Simulation summary

Zr-Rh-Ni-Ga compound Zr₃Rh₂NiGa₃ (P-62m, #189); PET-OMat-S (machine-learned potential); lowest optical phonon at the zone centre (negative if imaginary) 105.8 cm⁻¹
titanium indium nitride (Ti₃InN) (C2/m, #12), (100) facet, 4.4 Å film; PBEsol; theoretical band gap 0.00 eV
Ir-Rh compound IrRh₈ (I4/mmm, #139); r2SCAN; density of states within about 0.2 eV of the Fermi level 1.187 states/eV per atom
Ag3Cu (P-6m2), (11-20) surface, 5.6 Å film; HSEsol (remark: doubtful: it includes the strain energy of another functional's geometry); surface energy 1.16 J/m²
ω-tungsten diboride, vanadium at the W position, 1 in 16; HSE06; density of states within about 0.4 eV of the Fermi level 0.216 states/eV per atom
La-Ag-Zn compound LaAg₂Zn (R-3m, #166), neutral Zn vacancy (VZn), 32-atom cell; r2SCAN+D3(BJ); density of states within about 0.4 eV of the Fermi level 0.626 states/eV per atom
Au-Ag-Sn compound Au₃Ag₂Sn₂ (C2/m, #12), (100) facet, 9.9 Å film; TASK (remark: doubtful); density of states within about 0.2 eV of the Fermi level 0.315 states/eV per atom
hafnium vanadium germanide (Hf₂VGe₂) (P4/mbm, #127); mBEEF; density of states within about 0.4 eV of the Fermi level 0.581 states/eV per atom
Au3Ag2In3 (C2/m), neutral Ag interstitial, 24-atom cell, from the pure elements; LDA (remark: doubtful: it includes the strain energy of another functional's geometry); defect formation energy -0.04 eV
AsN₂SbTi₄ (P-6m2, #187), Se at the N position (SeN), 1 in 8; mTASK; density of states within about 0.4 eV of the Fermi level 0.446 states/eV per atom
Pt-Ni-Al compound PtNiAl₂ (I-4m2, #119), neutral Al on the Pt site (AlPt), 36-atom cell; OFR2; density of states within about 0.4 eV of the Fermi level 0.230 states/eV per atom
Co-Ni-Al compound CoNiAl₆ (R3m, #160), (11-20) facet, 4.1 Å film; PBEsol; work function 4.26 eV
Ti-Ni-Ag compound TiNiAg (I4mm, #107), Zn at the Ni position (ZnNi), 1 in 9; r2SCAN+rVV10; density of states within about 0.4 eV of the Fermi level 0.483 states/eV per atom
scandium gold oxide (ScAuO₃) (Cmmm, #65), Zn at the Au position (ZnAu) (site 2 of 2), 1 in 6; HSE06; theoretical widest gap near the Fermi level 0.918 eV; theoretical gap between filled and empty levels 0.807 eV; net spin moment of the cell 1 μB; largest spin moment on one atom 0.189 μB
Mn-Ir-Al compound MnIr₃Al₂ (P-3m1, #164), (10-10) facet, 14.7 Å film; r2SCAN; surface energy 2.63 J/m²
Mg4Rh2AuCu (R-3m), neutral Rh vacancy, 32-atom cell; r2SCAN+SOC; density of states within about 0.4 eV of the Fermi level 0.382 states/eV per atom
Ru-Ni compound Ru₄Ni (Immm, #71), (001) facet, 6.5 Å film; vdW-DF-cx; work function 4.08 eV
tungsten molybdenum vanadium telluride (WMo₂VTe₈) (P1, #1), neutral Te on the Mo site (Te_Mo) (site 1 of 2), 24-atom cell, from the pure elements; PET-OMat-S (machine-learned potential) (remark: doubtful: it includes the strain energy of another functional's geometry); defect formation energy 3.18 eV
calcium aluminum oxide (Ca₂AlO₄) (I4/mmm, #139), neutral O vacancy (VO) (next to 2 Al), 35-atom cell; mBEEF; density of states within about 0.4 eV of the Fermi level 0.593 states/eV per atom
Zn-Ga-Al compound Zn₂Ga₂Al₃ (P-1, #2), neutral Ga vacancy (VGa), 28-atom cell, from the pure elements; HSE06 (remark: doubtful: it includes the strain energy of another functional's geometry); defect formation energy 0.16 eV
HfS₂Se₄Sn₂, ultrathin sheet; PBEsol; ionization potential 5.83 eV
magnesium cadmium zinc selenide (MgCd₂ZnSe₄) (P3m1, #156), (11-20) facet, 8.4 Å film; HISS; theoretical band gap 3.19 eV
VOCl (vanadium(III) oxide chloride) (Pmmn, #59); LDA; density of states within about 0.2 eV of the Fermi level 0.991 states/eV per atom; spin polarisation near the Fermi level 100 %; largest spin moment on one atom 1.494 μB [measured: ordered moment 1.3 μB (for V, 2 K, neutron powder diffraction)]
La2S3 (C2/m), (010) surface, 18.9 Å film; HISS (remark: doubtful: it includes the strain energy of another functional's geometry); surface energy 0.43 J/m²
calcium copper silicide (CaCu₆Si₂) (P4/mmm, #123), Sb at the Si position (SbSi), 1 in 8; r2SCAN+SOC; density of states within about 0.4 eV of the Fermi level 0.275 states/eV per atom
YMo4Cu3O12 (Im-3); HSE06; density of states within about 0.4 eV of the Fermi level 0.329 states/eV per atom
Ti2Sn, (10-10) film, about 8 Å thick, with Si for the outermost Sn; PBEsol+DMFT; largest lasting moment of a d shell in the paramagnet 0.570 μB; largest instantaneous moment of a d shell 1.760 μB; mass enhancement of the quasiparticles 1.412
BaGaF5 (C2/c); r2SCAN (remark: doubtful); hole mass (harmonic mean over directions) 8.581 m_e
titanium iron platinum antimonide (Ti₂FePtSb₂) (I-42d, #122), (110) facet, 6.4 Å film; vdW-DF3-opt2; ionization potential 4.66 eV
Fe-Co compound Fe₂Co₃ (P3m1, #156); r2SCAN; density of states within about 0.4 eV of the Fermi level 0.865 states/eV per atom; spin polarisation near the Fermi level -70.46 %; largest spin moment on one atom 2.773 μB
Ta-Ir compound Ta₃Ir₅ (Cmmm, #65), neutral Ir vacancy (VIr) (site 1 of 3), 32-atom cell; r2SCAN+SOC; density of states within about 0.4 eV of the Fermi level 0.608 states/eV per atom
Cu₄S₆SiSn (Cm, #8); PBEsol; shear modulus (Hill average) 30.99 GPa; Young's modulus (Hill average) 82.72 GPa; highest zone-centre vibration of the computed cell 498.4 cm⁻¹; energy of mixing from Cu2SiS3 and Cu2SnS3 in the Imm2 structure 4.790 meV/atom; Poisson's ratio (Hill average) 0.335; longitudinal speed of sound in a polycrystal 5.270 km/s